Simulation summary

| Formula | Symmetry | Case | Functional | Remark | Result | observed |
|---|---|---|---|---|---|---|
| Co₅RuTaTi | Pmm2 | - | WC | - | electronic density of states near the Fermi level (within about 0.2 eV) 1.167 states/eV per atom | - |
| LiBSiO4 | I-4 | - | SevenNet-0 (machine-learned potential) | - | formation energy -2.61 eV atom⁻¹ | - |
| Ti4NbN5 | C2/m | +1.5% biaxial strain in the (100) plane | GFN1-xTB (tight binding) | - | mean atomic volume 8.7 Å3/atom | - |
| SrNi2Ge2 | I4/mmm | +3% uniaxial strain along [001], other dimensions held | DFT (PBE) | - | average distance from each atom to its closest neighbor 2.576 Å; shortest Sr–X distance (X in the first shell) 3.343 Å; longest Sr–neighbour distance in the first coordination sphere 3.795 Å | - |
| GeSn₅N₈ | Pm | - | MACE-MPA-0 (machine-learned potential) | - | mean atomic volume 16.3 Å3/atom | - |
| Fe4SnSi3 | R3 | - | DFT (LDA) | - | mean atomic volume 11.7 Å3/atom | - |
| MgZnO2 | Pmc21 | - | DFT (r2SCAN) | - | calculated lowest direct bandgap 2.651 eV | MgZnO2 (alloy, P63mc): band gap 4.5 eV (film) |
| Cr₂As | P4/nmm | - | DFT (PBEsol) | doubtful | density 7.753 g cm⁻³; average distance from each atom to its closest neighbor 2.431 Å; lattice parameter a 3.507 Å; lattice parameter c 6.232 Å; average distance from the Cr site to its first coordination shell 2.568 Å | density 7.04 g/cm³ (tetragonal, 298 K), a = 3.618, c = 6.35 Å (C38) |
| NiHfSi₄ | P2/c | external pressure of 12 GPa | DFT (r2SCAN) | - | mean atomic volume 13.0 Å3/atom | - |
| AgNaH₂O₂ | Pma2 | - | DFT (PBEsol) | without LO-TO splitting | highest-frequency Γ mode without LO–TO splitting 3511 1/cm | - |
| Ge3S2Se4 | - | sheet | DFT (PBEsol) | doubtful | electron affinity (EA) 5.79 eV | - |
| AlGaInN₃ | Cm | uniaxial [100] strain of +3%, laterally clamped | DFT (PBE) | - | strain energy per atom 9.160 meV atom⁻¹; uniaxial normal stress (compression negative) 7.733 GPa | - |
| KLaZrBiO6 | F-43m | - | DFT (PBEsol) | - | calculated Eg 0.00 eV | - |
| Ta₂SrBaO₆ | P4/mmm | - | DFT (PBEsol) | - | density 8.519 g cm⁻³; average distance from each atom to its closest neighbor 2.184 Å; lattice parameter a 4.058 Å; lattice parameter c 8.081 Å; mean Ta-site bond distance (CN = 6) 2.026 Å | - |
| ScNbTe3 | R-3 | - | SCAN | doubtful: it includes the strain energy of another functional's geometry | formation energy -0.80 eV atom⁻¹ | - |
| PbAgSi | P6₃/mmc | - | DFT (r2SCAN) | - | formation energy 0.52 eV atom⁻¹ | - |